DFT results

Formula, Symmetry, System, Method, Remark, Result, experimental value
CsRu₂P₂, I4/mmm, -, DFT (PBE), -, net moment 0.00 μB/atom, -
Se in strained Al₃₇Ga₁₁N₄₈ (ε = −1%), -, -, "VASP (PBEsol, Makov-Payne)", -, (+/−) depth -0.356 eV; correlation energy U 0.814 eV; optical ionisation energy 0.465 eV, -
CsPd2Ag, R-3m, -, DFT (r2SCAN), -, net moment 0.00 μB/atom, -
Tl2C2O5, C2/c, -, r²SCAN+rVV10, -, energy of formation -1.25 eV/atom, -
LiPt₃B, P-62m, -, DFT (r2SCAN), -, density 15.47 g/cm³; cohesive energy 5.34 eV/atom; states at Fermi level 0.427 per eV per atom, -
"doped Ga₂AsP layer (d = 1.13 µm, N = 1·10¹⁵ cm⁻³)", -, -, DFT (PBEsol), -, energy above the binaries 8.4 meV per atom, -
TlBi(PO4)2, I-4, (001) surface, "HSE06, with the vacuum from r²SCAN+rVV10", -, ionisation energy by HSE06 8.31 eV; electron affinity by HSE06 5.80 eV, -
YAuTe₂, P-42₁m, -, r²SCAN+rVV10, -, density 7.91 g/cm³; cohesive energy 4.28 eV/atom, -
Na2ErCl4F, Immm, -, DFT (r2SCAN), -, density 2.80 g/cm³; energy above competing phases 68 meV/atom, -
Sc₂O₂S, P-3m1, -, DFT (r2SCAN), -, density 3.78 g/cm³; energy above competing phases 7 meV/atom; cohesive energy 6.67 eV/atom, -
NiOsIr2, I4/mmm, -, DFT (r2SCAN), -, volume 13.3 Å³/atom, -
CsBa₄Pt₄Au, Cm, -, DFT (PBE), -, volume 33.0 Å³/atom, -
MgCl₂, R-3m, -, HSE06+D3, -, theoretical least direct gap 7.06 eV; density 2.45 g/cm³, "band gap 9.2 eV, density 2.325 g/cm³ (hexagonal, observed)"
δ-TaN(1 0 0) surface, Fm-3m, -, r²SCAN+rVV10, -, surface energy 1.54 J/m2, -
NdSBr, P2₁/c, -, DFT (r2SCAN), 4f moments left out, net moment 0.00 μB/atom, -
Cu₂O grown at 1100 °C (anion share 0) with N at a doping level of 10^15 cm⁻³, -, -, VASP (PBEsol), -, acceptor level 0.145 eV, -
AuAlS₂, I-42d, -, DFT (r2SCAN), -, volume 20.8 Å³/atom, -
PbLa₂F₂, P-3m1, -, DFT (r2SCAN), -, shear modulus 26 GPa; Young's modulus 67 GPa, -
FeAl, P4/mmm, -, DFT (r2SCAN), -, theoretical band gap 0.00 eV, "FeAl (Pm-3m): band gap 0 eV (metallic, no gap)"
Ir₃Ge₇(3 2 1) surface, Im-3m, -, DFT (r2SCAN), -, surface energy 1.04 J/m2, -
AcBeGe, P6₃/mmc, -, r²SCAN+rVV10, -, density 7.53 g/cm³; energy above competing phases -38 meV/atom; cohesive energy 4.53 eV/atom; states at Fermi level 0.40 per eV per atom, -
CsAs₄O₆Br, P6/mmm, -, hybrid DFT (HSE06), -, theoretical band gap 4.19 eV, -
CeAuSb, P63/mmc, -, r²SCAN+rVV10, -, net moment 0.52 μB/atom, -
"crystal of GaP with beryllium doping of 10^17.05 per cm³, thermally annealed at 500 °C following 700 °C growth at anion share 0.45 under hydrogen at 10^−2 bar", -, -, HSE (33% exact exchange) defect energies in mass action, an upper limit, log10 of the compensating charge per cm³ 12, -
TbZrNi₂Sb₂(1 1 2) surface, P-4m2, -, RPBE, -, adsorption energy of C by RPBE 2.41 eV, -
Sc–VO–La complex (threefold O site) in polar-phase HfO₂ for Δμ(O) = −2 eV, -, -, "VASP (PBEsol, Makov-Payne)", -, depth of the first electron 1.31 eV; relaxation energy of the first electron 0.829 eV; binding energy 1.51 eV, -
CsAs₄O₆F, P6/mmm, -, hybrid DFT (HSE06), -, theoretical least direct gap 4.90 eV, -
H|Ge2Si2|CN at +3% strain with 14.5×10¹² holes per cm², -, -, "Our DFT code (LDA, rigid bands)", -, Stark shift of the gap 19 meV, -
Rb₂LiAsO₄, Cmc2₁, -, "PET-MAD corrected by r²SCAN, by classical dynamics", an upper limit, "log10 of Li's tracer diffusion coefficient (or its upper limit) at 600 K with 2% of its sites empty, in dynamics under a potential corrected by DFT -7.67 cm²/s; log ionic conductivity of Li (or its upper limit) at 600 K with 2% of its sites empty -3.34 log₁₀ of S/cm", -
PtIn2, Fm-3m, (331) surface, DFT (PBE), -, surface energy 0.79 J/m2, -
Ti₂W, I4/mmm, -, DFT (PBE), -, net moment 0.00 μB/atom, -
ATS-type AlPO4 with Si and a proton, -, -, r²SCAN-D4 geometry with tabulated atomic radii, -, largest sphere that passes 5.9 Å, -